[r2SCAN] GdAl3 in R-3m, rhombohedral: computed energy gap = 0.0 eV
[HSE06] Ag2SnTe3 in Imm2, orthorhombic: computed energy gap = 0.1 eV [experiment: Ag2SnTe3 (phase not stated): band gap = 0.08 eV (electrical)]
[HSE06] CsBaZrF7 in Cmcm: computed energy gap = 8.2 eV
[HSE06] PdPtS2 in Pmmm, orthorhombic: computed energy gap = 1.0 eV
[r2SCAN0] alpha-B2O3 in P3121: computed energy gap = 9.9 eV [experiment: band gap = 9.0 eV (α, hexagonal)]
[DD-r2SCANH with spin-orbit coupling] Cs2HfF6 in P-3m1, trigonal: computed energy gap = 12.8 eV
[GW (G0W0@HSE06)] Ba2InSbO6 in Fm-3m, cubic: computed energy gap = 3.7 eV
[r2SCANh] CuBS2 in Pna21: computed energy gap = 3.1 eV [experiment: CuBS2 (I-42d): band gap = 3.61 eV (powder, UV-Vis diffuse reflectance)]
[HSE06] Bi2Se2S in P3m1, trigonal: computed energy gap = 1.2 eV
[r2SCAN] Tl2PdSnSe4 in I4/mcm: computed energy gap = 0.4 eV
[DD-r2SCANH with spin-orbit coupling] rynersonite (CaTa2O6): computed energy gap = 5.9 eV [experiment: CaTa2O6 (phase not stated): band gap = 4.0 eV]
[PBE] LuScAl2O6 in Pmc21, orthorhombic: computed energy gap = 4.5 eV
[DD-r2SCANH with spin-orbit coupling] Bi2O2(SeO3) in Cc, monoclinic: computed energy gap = 4.0 eV
[HSE06] alpha′-HfMo2O8: computed energy gap = 4.9 eV
[r2SCAN+U] RbCuMnF6 in P-4m2: computed energy gap = 0.0 eV
[GW (G0W0@HSE06)] K2Sr2NF3 in R-3m, start: HSE06: computed energy gap = 3.4 eV
[HSE06] Li3BiF6 in P-1, triclinic: computed energy gap = 6.7 eV
[HSE06] LaAc3Fe4O12 in Im-3m, cubic: computed energy gap = 3.6 eV
[r2SCAN] TlAgHgTeSe in Pnma: computed energy gap = 0.7 eV
[HSE06] Sr2PtTiO5 in Pmm2, orthorhombic: computed energy gap = 1.8 eV
[HSE06+D3] HgTl2O in R-3m, rhombohedral: computed energy gap = 0.1 eV
[GW (G0W0@r2SCAN)] KSrSb in P63/mmc, start: r²SCAN: computed energy gap = 1.5 eV
[r2SCAN] Nb2Be2Zn in P4/mbm, tetragonal: computed energy gap = 0.0 eV
[HSE06] PbLa2I2 in R-3m, rhombohedral: computed energy gap = 0.5 eV
[HSE06] cubic LaAlO3: computed energy gap = 4.9 eV [experiment: LaAlO3 (R-3c): band gap = 5.6 eV (single crystal, optical measurement)]
[r2SCAN+rVV10] VN2F2 in P4/mmm: computed energy gap = 0.6 eV
[HSE06] PoI4 in C2/c, monoclinic: computed energy gap = 2.3 eV
[r2SCAN] YNi12 in I4/mmm: computed energy gap = 0.0 eV
[HSE06] NaTlO in P4/nmm, tetragonal: computed energy gap = 0.9 eV
[r2SCAN+rVV10] CsBr in F-43m, cubic: computed energy gap = 4.4 eV [experiment: CsBr (Pm-3m): band gap = 7.3 eV]
[PBE] Li2TiO3 in Cmc21: computed energy gap = 4.1 eV
[HSE06] KCu2NbSe4 in Ama2: computed energy gap = 2.3 eV